First-principles data

With r2SCAN, we obtain for orthorhombic B4Be2V5 in Immm a net magnetic moment μ of 0.0 μB per atom.
With r2SCAN, we obtain for LuNi4BeSb in F-43m a largest local moment of 0.23 Bohr magnetons, a saturation magnetization of 0.08 T, an absolute spin polarisation at the Fermi level of 76 % and an E(lowest non-FM order) − E(FM) of 5.9 meV per magnetic atom.
With r2SCAN, we obtain for Na6MgSeS3 in Pmn21 a density of 2.13 g/cm^3, a ΔE vs. competing phases of 26 meV per atom and a cohesive energy of the solid of 3.11 eV atom⁻¹.
With HSE06, we obtain for monoclinic AgHg2I5Xe2 in Cm a computed energy gap of 2.2 eV.
With r2SCAN+U, we obtain for cubic CoCu2O4 in Fd-3m a largest local moment of 2.29 Bohr magnetons, a saturation magnetization of 0.16 T, an absolute spin polarisation at the Fermi level of 13 % and an E(lowest non-FM order) − E(FM) of -108 meV per magnetic atom.
With r2SCAN, we obtain for monoclinic B8CaO16Sr3 in P2 a net magnetic moment μ of 0.0 μB per atom.
Calculations on cubic BiLuO6Ra2 in Fm-3m with r2SCAN yield a net magnetic moment μ of 0.0 μB per atom.
With r2SCAN+rVV10, we obtain for triclinic C3N4 in P1 (remark: the crystal is unstable) an energy released on O2 uptake of 4.71 eV per molecule.
With r2SCAN, we obtain for Cr3CoB2 in Fmm2 a volume per atom of 9 Å³ per atom.
Calculations on tetragonal Br4CsIPb2 in I4/mcm with HSE06 yield a computed energy gap of 3.3 eV.
With r2SCAN, we obtain for rhombohedral BiRbSe2 in R-3m a density of 5.82 g/cm^3, a ΔE vs. competing phases of -34 meV per atom and a cohesive energy of the solid of 2.93 eV atom⁻¹.
Calculations on Ni4Be2BiTe in P4/nmm with r2SCAN+rVV10 yield a volume per atom of 15 Å³ per atom.
With r2SCAN+rVV10, we obtain for Pd3BrCl5 in P-1 (gap: HSE06, wavelength: 2000, thickness: 500) a computed Kane parameter E_p for the transition across the lowest direct bandgap of 0.00 eV.
Calculations on HfZr3Ir4Sb4 in P-43m with r2SCAN yield an E_f of -1.1 eV atom⁻¹.
With r2SCAN+rVV10, harmonic, we obtain for tetragonal B4H16Th in I-42m a r2SCAN wavenumber of the lowest Γ-point optical phonon (negative when imaginary) of 132 cm-1, a r2SCAN wavenumber of the highest optical mode at Γ excluding the non-analytical term of 2534 cm-1, a lowest r2SCAN phonon frequency at zone-boundary points q = G/2 (negative if imaginary) of 62 cm-1, a phonon ω_min (r2SCAN, negative if imaginary, else 0) of 0 cm-1, an upper limit of the r2SCAN phonon spectrum of 2539 cm-1 and an avg. phonon freq. (DFT, r2SCAN) of 1140 cm-1.
With r2SCAN, we obtain for CsLiWO4 in P2/c a net magnetic moment μ of 0.0 μB per atom.
Calculations on orthorhombic CsHfO3Tl in Amm2 with HSE06 yield a net magnetic moment μ of 0.0 μB per atom.
Calculations on CaCu5-type YCu5 in P6/mmm with PBE yield a computed energy gap of 0.0 eV.
Calculations on tetragonal HORb in I4/m with r2SCAN yield a volume per atom of 15 Å³ per atom.
With r2SCAN+rVV10, we obtain for orthorhombic BrO4SSc in Pnma a computed energy gap of 3.8 eV.
Calculations on trigonal Cd3Mg2S5 in P3m1 with r2SCAN+rVV10 yield a computed energy gap of 2.0 eV.
Calculations on Ba3MgTa2O9 in P-3m1 with r2SCANh yield a volume per atom of 14 Å³ per atom. When Ba3MgTa2O9 (P-3m1) is measured, the volume is 13.65 Å³/atom (diffraction).
Calculations on cubic AgPd3Sn8 in Pm-3m with r2SCAN yield a net magnetic moment μ of 0.0 μB per atom.
With r2SCAN, we obtain for monoclinic Ba2NbO6Pu in C2/m an O2 release energy of 10.26 eV per molecule and a first-stage gravimetric O2 release capacity of 5.7 %.